First-principles data

| Formula | Symmetry | System | measured | Theory | Result |
|---|---|---|---|---|---|
| Zr₂TiVO₈ | I4̄2m | - | - | DFT (r2SCAN) | ΔHf -3.24 eV atom⁻¹ |
| La₂CrO₆ | C2/c | - | band gap 2.39 eV (powder, diffuse reflectance absorption edge) | hybrid DFT (HSE06) | theoretical band gap 3.30 eV |
| CoV2S4 | Fd-3m | - | - | DFT (r2SCAN) | theoretical density 3.91 g cm⁻³; energy above the lowest-energy combination of other phases 39 meV atom⁻¹; E_coh 4.71 eV atom⁻¹; DOS(EF) 0.41 per eV per atom |
| silicon dioxide | Cmcm | - | SiO2 (hexagonal quartz-like): density 2.65 g/cm³; SiO2 (α-quartz, P3121): cohesive energy 6.41 eV per atom | DFT-PBE | theoretical density 3.50 g cm⁻³; energy above the lowest-energy combination of other phases 315 meV atom⁻¹; E_coh 6.07 eV atom⁻¹ |
| Hg₃Te₂Br₂ | C2 | - | - | optB86b-vdW | total magnetic moment per atom 0.00 μ_B/atom |
| thallium(I) chromate | C2/m | ISPIN = 1 | Tl2CrO4 (Pnma): volume 17.92 Å³/atom (diffraction) | DFT-PBE | volume 19.8 Å^3/atom |
| Bi₄Ni₅S₄ | Fmm2 | - | - | r²SCAN+rVV10 | theoretical density 8.60 g cm⁻³; E_coh 3.93 eV atom⁻¹; DOS(EF) 0.403 per eV per atom |
| Li₂V₃F₈ | F222 | - | - | r²SCAN+rVV10 | ΔHf -3.05 eV atom⁻¹ |